First-principles data

Crystal & Symmetry & Case & Functional & Result & lab value \\
\hline
InTe & Fm-3m & - & LDA & density of states within about 0.2 eV of the Fermi level 0.441 states/eV per atom; mean Fermi velocity 10.51 10⁵ m/s & - \\
NaCl-type lanthanum monoselenide & - & biaxially strained by +1.5% in the (001) plane, cell otherwise fixed & PBEsol & density of states within about 0.2 eV of the Fermi level 0.625 states/eV per atom; mean Fermi velocity 6.564 10⁵ m/s; Drude plasma energy (mean over directions) 5.348 eV; Drude plasma energy (in the basal plane) 5.292 eV; Drude plasma energy (along c) 5.458 eV; resistivity times mean free path, ρλ (mean over directions) 12.07 10⁻¹⁶ Ω m² & - \\
body-centered cubic vanadium metal & - & - & PBEsol & density of states within about 0.2 eV of the Fermi level 1.711 states/eV per atom; mean Fermi velocity 4.100 10⁵ m/s; shear modulus (Hill average) 35.12 GPa; Young's modulus (Hill average) 99.48 GPa; elastic constant C11 294.9 GPa; elastic constant C12 149.3 GPa & shear modulus = 46.4 GPa, Young's modulus = 131 GPa (bcc, average modulus), C11 = 228 GPa (cubic, single crystal, 293 K), C12 = 119 GPa (single crystal, 300 K) \\
iridium & - & - & PBE & density of states within about 0.2 eV of the Fermi level 0.958 states/eV per atom; mean Fermi velocity 7.651 10⁵ m/s; Drude plasma energy (mean over directions) 10.50 eV; resistivity times mean free path, ρλ (mean over directions) 3.712 10⁻¹⁶ Ω m² & Ir (Fm-3m): product of resistivity and mean free path = 3.8 10⁻¹⁶ Ω m² (film, 295 K, by Fuchs' model, Fuchs-Sondheimer fit of resistivity against thickness) \\
Cu3Ni & P-6m2 & on the lattice of Ru3Ni & LDA & density of states within about 0.2 eV of the Fermi level 0.631 states/eV per atom; mean Fermi velocity 4.622 10⁵ m/s & - \\
rhombohedral dibarium nitride & R$\bar{3}$m, no. 166 & biaxially strained by +1% in the (0001) plane & rVV10 & density of states within about 0.2 eV of the Fermi level 0.645 states/eV per atom; mean Fermi velocity 2.765 10⁵ m/s & - \\
trigonal ordered Sn$_{0.5}$Ge$_{0.5}$ & P$\bar{3}$m1, no. 164 & - & PBEsol & density of states within about 0.2 eV of the Fermi level 0.246 states/eV per atom; mean Fermi velocity 4.785 10⁵ m/s; shear modulus (Hill average) 21.05 GPa; Young's modulus (Hill average) 55.29 GPa; elastic constant C11 72.09 GPa; elastic constant C12 37.39 GPa & - \\
MoCu2Al & F-43m & on the lattice of NiCu2Al & PBEsol & density of states within about 0.2 eV of the Fermi level 0.973 states/eV per atom; mean Fermi velocity 2.117 10⁵ m/s & - \\